Calculated properties

Compound & Symmetry & Case & Theory & Remark & Result & expt. \\
\hline
PdNi$_{3}$B$_{2}$ & Fmm2 & - & HSE06 & - & DOS within ~0.2 eV of E$_{F}$ 0.355 states/eV per atom & - \\
Fe$_{3}$Co$_{4}$ & R3 & - & r2SCAN & - & magnetization M 2.21 μB/atom & - \\
Fe$_{6}$PtPdNi$_{2}$ & P4mm & ε$_{biax}$ = -3% in the (001) plane & HSE06 & - & magnetization M 2.07 μB/atom & - \\
Hf3ZrBi2P2 & P3m1 & - & HSE06 & - & heat of formation -1.00 eV/atom & - \\
HfPtSe$_{2}$Te$_{2}$ & P$\bar{3}$m1 & - & HSE12 & - & calculated band gap 0.00 eV & - \\
Ta$_{2}$OsIr$_{2}$NiZn$_{2}$ & C222 & 10 GPa & r2SCAN & - & distance from Zn to its farthest first-shell neighbor 2.939 Å; relative change in volume ΔV/V$_{0}$ -3.580 % & - \\
C$_{14}$H$_{14}$N$_{4}$O$_{4}$ & P$\bar{1}$ & ε$_{biax}$ = -1.5% in the (001) plane & r2SCAN+D3(BJ) & doubtful & electron effective mass 4.30 m₀ & - \\
CoNi$_{3}$Se$_{4}$ & P$\bar{4}$3m & - & MACE-MPA-0 (machine-learned potential) & - & average volume per atom 18.8 Å3/atom & - \\
Hf2Se3 & C2/m & on the lattice of Hf2S3 & r2SCAN & - & DOS within ~0.2 eV of E$_{F}$ 0.379 states/eV per atom; isotropic shear modulus μ (Hill approximation) 63.41 GPa; Young's modulus E in the Hill approximation 163.2 GPa; Poisson's ratio (Voigt–Reuss–Hill average) 0.287; longitudinal acoustic velocity (polycrystalline average) 4.611 km/s; shear sound speed (polycrystalline) 2.521 km/s & - \\
Co$_{2}$AuSn$_{4}$ & R$\bar{3}$m & 5 GPa & PBEsol & - & average volume per atom 18.3 Å3/atom & - \\
Fe$_{6}$Co$_{2}$PtNi & P4mm & - & rVV10 & doubtful: it includes the strain energy of another functional's geometry & heat of formation 0.00 eV/atom & - \\
PbSn$_{4}$S$_{5}$ & R$\bar{3}$m & - & mBEEF & - & average volume per atom 25.1 Å3/atom & - \\
Sr$_{3}$Al$_{2}$Cd$_{4}$ & C2/m & - & HISS & - & DOS within ~0.2 eV of E$_{F}$ 0.389 states/eV per atom & - \\
MnFeHfSn$_{2}$ & I$\bar{4}$m2 & - & HSE06 & - & heat of formation 0.04 eV/atom & - \\
Nb$_{8}$AlCr$_{3}$Mo$_{4}$ & Pm$\bar{3}$m & - & MACE-MPA-0 (machine-learned potential) & - & heat of formation -0.05 eV/atom & - \\
HfMnCoRh & F-43m & - & LDA & - & DOS within ~0.2 eV of E$_{F}$ 0.576 states/eV per atom; mean Fermi speed 2.992 10⁵ m/s; spin polarisation near the Fermi level -3.07 %; largest atomic spin magnetic moment 3.490 Bohr magnetons & - \\
TaPt$_{3}$ & Pm$\bar{3}$m & ε$_{biax}$ = +2% in the (110) plane & PBEsol & - & average volume per atom 15.7 Å3/atom & unstrained TaPt3 (Pmmn): volume = 15.39 Å³/atom (diffraction) \\
CrMn$_{2}$Cu & Fm$\bar{3}$m & - & r2SCAN & doubtful: the cell is unstable against strain in DFT & elastic modulus C$_{11}$ -228.2 GPa; elastic modulus C$_{12}$ -53.73 GPa; elastic modulus C$_{44}$ 112.4 GPa & - \\
K$_{2}$Ti$_{4}$O$_{9}$ & C2/m & [010] axis strained uniaxially by +2.4% & PBEsol & - & average volume per atom 13.3 Å3/atom & - \\
TiMo$_{3}$W$_{2}$PtIr & Pm & - & r2SCAN & - & DOS within ~0.2 eV of E$_{F}$ 0.912 states/eV per atom & - \\
C$_{6}$H$_{14}$N$_{8}$NiO$_{2}$ & P2$_{1}$/c & 4 GPa & r2SCANh & - & calculated minimum direct band gap 2.465 eV & - \\
L10 FePd & - & magnetic configuration: parallel & PBEsol & - & average volume per atom 13.2 Å3/atom & - \\
CrHfPt$_{6}$ & P4/mmm & - & WC & doubtful: it includes the strain energy of another functional's geometry & heat of formation -0.67 eV/atom & - \\
InAlB2Sb4 & I-42m & - & MACE-MPA-0 (machine-learned potential) & doubtful: it relaxed to a cell whose proportions differ from the given one's by over 8% & elastic modulus C$_{44}$ 27.78 GPa; Poisson's ratio (Voigt–Reuss–Hill average) 0.353; H$_{V}$ (empirical estimate) 3.045 GPa; longitudinal acoustic velocity (polycrystalline average) 4.037 km/s; shear sound speed (polycrystalline) 1.922 km/s; Debye temperature from elastic constants 220.9 K & - \\